Simulation summary

1. Ba2HfZrN4 (space group P4mm, no. 99): DFT-PBE (remark: doubtful) electron effective mass 0.27 m_0
2. GeSi3O8 (space group Cmmm, no. 65), +1.6% biaxial strain in the (001) plane: DFT (LDA) directionally averaged hole effective mass (harmonic mean) 1.276 m_0, E(ε) − E(0) 6.211 meV per atom, avg. in-plane stress (+ = tension) 7.435 GPa
3. HfRuCoNi (space group F-43m): PET-OMat-S (machine-learned potential) (remark: without LO-TO splitting) highest phonon wavenumber at q = 0 (without LO–TO splitting) 166 cm⁻¹
4. Sr2ScNbO6 (space group P4/mmm, no. 123): DFT-PBEsol formation enthalpy -3.16 eV per atom
5. Zn2STe (space group P3m1, no. 156), -1.5% biaxial strain in the (11-20) plane: Stillinger-Weber (force field) V/N 23.9 Å³ per atom
6. ZrCo3B2 (space group P6/mmm, no. 191), +1% uniaxial strain along [11-20]: PET-OMAD-S (machine-learned potential) V/N 10.1 Å³ per atom; vs expt.: unstrained ZrCo3B2 (P6/mmm): volume 10.39 Å³/atom (diffraction)
7. In8P3As5 (space group R3m, no. 160): DFT-PBEsol formation enthalpy -0.19 eV per atom
8. Li2CdSiO4 (space group C2221, no. 20), +1.5% uniaxial strain along [001]: HSE06@PBE calculated lowest direct band-gap energy E_dir 4.470 eV
9. LaNiAl (space group P-62m, no. 189): PET-OMat-S (machine-learned potential) V/N 20.3 Å³ per atom
10. ZrSiC2 (space group P63mc): PET-MAD-S 1.6 (machine-learned potential) formation enthalpy -0.05 eV per atom
11. platinum disulphide (space group P-3m1, no. 164): r²SCAN+D3(BJ)-ATM (remark: doubtful: it relaxed to a cell whose proportions differ from the given one's by over 8%; without LO-TO splitting) highest phonon wavenumber at q = 0 (without LO–TO splitting) 344 cm⁻¹; vs expt.: PtS2 (P-3m1): highest zone-centre phonon 343 cm⁻¹ (film, Raman)
12. SrCaTa2O6 (space group P4/mmm): DFT-PBE crystallographic density D_x 7.364 g/cm³, mean nearest-neighbour distance 2.182 angstrom, cell length a 4.042 angstrom, length of lattice vector c 8.083 angstrom, ⟨d_NN⟩ (Ta site, 6-fold coordination) 2.021 angstrom
13. AlGaP2 (space group R3m, no. 160): DFT-PBE relative energy E_rel (reference: P-4m2 ordering) -0.679 meV per atom
14. Ga2Al3As5 (space group R3m, no. 160): PET-OMAD-S (machine-learned potential) softest optical mode frequency at q = 0 (negative if unstable) 44.88 cm⁻¹
15. Al2SeS (space group Pmn21, no. 31): DFT-r2SCAN directionally averaged hole effective mass (harmonic mean) 0.975 m_0
16. ilmenite sodium metaantimonate (space group R-3, no. 148), +2.4% biaxial strain in the (0001) plane: PET-OMAD-S (machine-learned potential) V/N 13.7 Å³ per atom; vs expt.: unstrained NaSbO3 (R-3): volume 12.92 Å³/atom (diffraction)